Simulation summary

crystal & symmetry & system & theory & remark & E_vac − E_VBM [eV] & lab value \\
\hline
rhombohedral Hg2Cd3S3Se2 (11-20) & R3m, #160 & 8.6 Å film & PBE+D3(BJ) & - & 5.58 & - \\
Sb2Te3 & - & 2D sheet, under -2% of biaxial strain in its plane & PW91 & - & 4.85 & - \\
orthorhombic PbSe & Cmcm, #63 & 2D sheet, 1 layer & HSE06@PBE & - & 4.76 & - \\
monoclinic Ga3AlAs4 (010) & Cm, #8 & 7.9 Å film & HSE06@PBE & - & 5.62 & - \\
tetragonal AlGa2PAs2 (100) & I-4m2, #119 & 5.9 Å film & GGA-PBEsol & - & 5.22 & - \\
cubic ZnSe (110) & - & 18.3 Å film & HSE06@PBE & - & 6.36 & ionisation energy 6.82 eV ((110) face) \\
monoclinic Bi2Sb2S3Te3 & Cm, #8 & 2D sheet, 2 layers & SCAN & - & 5.32 & - \\
orthorhombic Al5NP4 (100) & Imm2, #44 & 3.7 Å film & HSE06@PBE & - & 6.43 & - \\
Ga2SeS & - & neutral point defect S_Se in a sheet, 36-atom cell & GGA-PBE & doubtful & 5.92 & - \\
Zn2MgO3 & - & (010) slab, about 15 Å thick ({110} on the underlying cubic axes) & GGA-PBEsol & - & 6.16 & - \\
orthorhombic SnSi3 (010) & Fmm2, #42 & 19.2 Å film, hydrogen-capped & GGA-PBEsol & - & 4.28 & - \\
cubic Ag2O (111) & - & 5.6 Å film & GGA-PBE & - & 5.42 & - \\